{"formula": "Sb4S3SeTe2", "sg": "R3m", "xc": "HSE06+D3(BJ)", "theoretical E_gap [eV]": 0.3}
{"formula": "CaAu5", "sg": "F-43m", "case": "on the lattice of SrAu5", "xc": "HSE12s", "theoretical E_gap [eV]": 0.0, "lab value": "unstrained CaAu5 (AuBe5 type, F-43m): band gap 0 eV (a metal, no gap)"}
{"formula": "ordered Cs0.5Rb0.5S", "sg": "Pmc21", "xc": "HSE06 hybrid DFT", "theoretical E_gap [eV]": 2.9}
{"formula": "ordered Mg0.2Zn0.8O", "sg": "R-3m", "xc": "GW (G0W0@r2SCAN)", "theoretical E_gap [eV]": 3.3, "lab value": "Mg0.2Zn0.8O (wurtzite, P63mc): band gap 3.58 eV (film, 300 K, UV-Vis transmittance and reflectance)"}
{"formula": "double perovskite Ba2ScNbO6", "sg": "Fm-3m", "xc": "MN15", "theoretical E_gap [eV]": 6.1}
{"formula": "FeRbSe2", "sg": "C2/c", "case": "ε_biax = +1.6% in the (010) plane", "xc": "HSE12s", "theoretical E_gap [eV]": 2.4}
{"formula": "Ba2H2BrI", "sg": "P4mm", "xc": "HSE06 hybrid DFT", "theoretical E_gap [eV]": 4.0}
{"formula": "In3NPAs", "sg": "P3m1", "case": "at 1 GPa", "xc": "HSEsol", "theoretical E_gap [eV]": 0.0}
{"formula": "tetragonal diplatinum silicide", "case": "uniaxially strained by -1% along [001]", "xc": "HSE06 hybrid DFT", "theoretical E_gap [eV]": 0.0}
{"formula": "CsAu", "sg": "Fm-3m", "xc": "GLLB-SC", "theoretical E_gap [eV]": 5.1, "lab value": "CsAu (CsCl type, Pm-3m): optical gap 2.6 eV (298 K)"}
{"formula": "Ga2Au3Sr", "sg": "P6/mmm", "xc": "HSE06 hybrid DFT", "theoretical E_gap [eV]": 0.0}
{"formula": "Pb2La", "sg": "I41/amd", "xc": "GAM", "theoretical E_gap [eV]": 0.0}
{"formula": "BaCa3Zn2", "sg": "P4mm", "xc": "PBEsol+U", "theoretical E_gap [eV]": 0.0}
{"formula": "CdHfN2", "sg": "R-3m", "xc": "HSE06 hybrid DFT", "theoretical E_gap [eV]": 2.8}
{"formula": "MoVN", "sg": "P4/nmm", "case": "using the TaMoN cell parameters", "xc": "r2SCAN+SOC", "theoretical E_gap [eV]": 0.0}
{"formula": "Ga3Al2P3Se3", "sg": "Pm", "xc": "HSEsol", "theoretical E_gap [eV]": 1.7}
{"formula": "inverse perovskite PbSr3O", "xc": "SOGGA11", "theoretical E_gap [eV]": 0.4}
{"formula": "Rh2V5Ta", "sg": "P-4m2", "xc": "HSE03+SOC", "theoretical E_gap [eV]": 0.0}
{"formula": "AlZr2C", "sg": "R3m", "xc": "HSE06 hybrid DFT", "theoretical E_gap [eV]": 0.0}
{"formula": "CaB2O4 (calcium metaborate)", "sg": "Cccm", "xc": "HSE06 hybrid DFT", "theoretical E_gap [eV]": 7.4}
{"formula": "NiCoLa2O6", "sg": "R-3", "case": "+2.4% shear, axes [11-20] and [1-100]", "xc": "DFT (PBEsol)", "theoretical E_gap [eV]": 0.0}
{"formula": "ordered Sn0.5Ge0.25Si0.25", "sg": "P-4m2", "case": "at 8 GPa", "xc": "HSE06 hybrid DFT", "theoretical E_gap [eV]": 0.7}
{"formula": "HgAu2GeS2Te2", "sg": "C2", "xc": "LC-ωPBE", "theoretical E_gap [eV]": 6.4}
{"formula": "LiCsO2Cl", "sg": "Cm", "xc": "HSEsol+SOC", "theoretical E_gap [eV]": 0.0}